{"formula": "InAlPSb", "sg": "P3m1", "case": "ε_biax = -1% in the (10-10) plane", "xc": "PW91", "calculated band gap [eV]": 0.0}
{"formula": "Ga2SiO5", "sg": "Pnma", "xc": "HSE06@PBE", "calculated band gap [eV]": 5.0}
{"formula": "K6BiSbO8", "sg": "P2", "xc": "PBEsol", "calculated band gap [eV]": 1.2}
{"formula": "Zn2InAl3O8", "sg": "Cm", "case": "ε_biax = -4.5% in the (010) plane", "xc": "PBE0+D3(BJ)", "calculated band gap [eV]": 4.8}
{"formula": "CdS", "sg": "P6_3/mmc", "observed": "CdS (greenockite, P63mc): band gap = 2.4 eV", "xc": "LDA", "calculated band gap [eV]": 0.5}
{"formula": "CsGaSeTe", "sg": "Fmmm", "xc": "mBJ", "calculated band gap [eV]": 2.0}
{"formula": "TaSnSe4", "sg": "P-3m1", "xc": "rev-vdW-DF2", "calculated band gap [eV]": 0.0}
{"formula": "CdMnTe2", "sg": "R3m", "observed": "CdMnTe2 (alloy, F-43m): band gap = 2.2 eV (293 K, optical absorption edge)", "xc": "PBE0", "remark": "not the ground state", "calculated band gap [eV]": 2.1}